YNi4As2 [P42/mnm] by PBE -> largest on-site spin moment 0.000 μ_B
Si2GeSn [P3m1] by PBE -> electronic density of states near the Fermi level (within about 0.2 eV) 0.246 states/eV per atom
Zr3Ge3N8 [R3] by PBE -> me* 0.36 m_e
BaSrTi2O6 (BST50) [Fm-3m], +2.4% biaxial strain in the (001) plane by rigid-ion Morse (force field) -> average volume per atom 13 Å³/atom
NbS2 (niobium disulfide), 2D sheet by PBE -> vacuum work function 6.1 eV
HfCoSi (hafnium cobalt silicide) [F-43m] by PBEsol (remark: without LO-TO splitting) -> highest Γ-point phonon frequency 271 1/cm
ZnB4Pb [Pmmm] by PBEsol -> lattice parameter along the a axis 3.134 Å, lattice parameter b 4.012 Å, lattice parameter c 5.395 Å, mass density 7.732 g/cm^3, mean NN distance 2.066 Å
In3AlN2Sb2 [Cmm2], at 2 GPa by r²SCAN -> average volume per atom 22 Å³/atom
Ga4Al2P3Sb3 [P-4m2], -1.2% uniaxial strain along [110] by SevenNet-0 (machine-learned potential) -> strain-induced change in total energy 0.492 meV per atom, σ (uniaxial, tension positive) -0.514 GPa
Cs2CuNbSe4 [Fddd], at 1.5 GPa by PBEsol -> lattice parameter along the a axis 5.686 Å, lattice parameter b 13.92 Å, lattice parameter c 24.34 Å, mass density 5.090 g/cm^3, mean NN distance 2.692 Å, shortest Se nearest-neighbour distance 2.403 Å; vs observed: Cs2CuNbSe4 (Fddd): a = 5.804, b = 14.486, c = 25.418 Å (293 K, diffraction, on the paper's own axes)
Si3C2Ge [I-4m2], -4.5% biaxial strain in the (001) plane by LDA (remark: doubtful) -> strain-induced change in total energy 41.07 meV per atom
Pb2SSe [Pmm2] by r²SCAN -> calculated energy gap 0.4 eV; vs observed: PbS0.5Se0.5 (alloy, Fm-3m): band gap = 0.33 eV (300 K)
ZnSiP2 (zinc silicon phosphide) [I-42d], on the lattice of ZnGeP2 by r²SCAN -> harmonic average of the effective mass of holes over crystal directions 0.282 m_e, Voigt–Reuss–Hill shear modulus 57.12 GPa, Hill Young's modulus EH 136.5 GPa, elastic stiffness constant C11 128.0 GPa, elastic stiffness constant C12 45.72 GPa; vs observed: unstrained ZnSiP2 (I-42d): hole mass = 0.4 m_e
Nb2MoRu9 intermetallic [P4/mmm], -1.5% biaxial strain in the (110) plane by r²SCAN -> electronic density of states near the Fermi level (within about 0.4 eV) 0.966 states/eV per atom, strain-induced change in total energy 13.35 meV per atom, direction-averaged in-plane stress σip (positive for tension) -9.635 GPa
Ba3TaSn2O9 (barium tantalum tin oxide) [P4/mmm] by MACE-MPA-0 (machine-learned potential) -> elastic stiffness constant C44 82.02 GPa
YSc2InN4 (yttrium scandium indium nitride) [P4/mmm] by WC (remark: doubtful: it includes the strain energy of another functional's geometry) -> ΔHf -1.4 eV per atom
hexagonal WO3 [P6/mmm] by PBE -> lattice parameter along the a axis 7.459 Å, lattice parameter c 3.834 Å, mass density 6.251 g/cm^3, mean NN distance 1.919 Å, minimum distance from W to any other atom 1.917 Å; vs observed: a = 7.298, c = 3.899 Å (diffraction); WO3 (P21/c): density = 7.16 g/cm³ (crystalline, approximate)
NbRuMo intermetallic [P3m1] by MACE-MPA-0 (machine-learned potential) (remark: without LO-TO splitting) -> highest Γ-point phonon frequency 210 1/cm
low clinoenstatite magnesium metasilicate, +0.8% biaxial strain in the (010) plane by mBJ -> me* 0.49 m_e
PbSrTi2O6 [Fm-3m] by SevenNet-0 (machine-learned potential) (remark: without LO-TO splitting) -> highest Γ-point phonon frequency 784 1/cm
Sn2SSe [R-3m], on the lattice of Pb2SSe by PBE -> elastic stiffness constant C44 32.45 GPa, isotropic Poisson ratio (VRH) 0.212, longitudinal sound velocity vl (polycrystalline) 3.756 km s⁻¹, transverse sound velocity vt of the polycrystalline aggregate 2.272 km s⁻¹, Debye temperature from elastic constants 244.2 K
Hf2TiSiO8 [Cmm2], -2% biaxial strain in the (100) plane by PBE -> direction-averaged in-plane stress σip (positive for tension) -12.75 GPa
SbSeS [C2/m], at 1.5 GPa by PBE+D3(BJ) -> maximum distance from Se to its first-shell neighbors 2.802 Å, volumetric strain -4.175 %
2H-copper gallium oxide [P63/mmc], +3% biaxial strain in the (0001) plane by PET-OMAD-S+D3(BJ) (machine-learned potential) -> wavenumber of the lowest-lying optical phonon at the Brillouin zone centre (negative if imaginary) 43.08 1/cm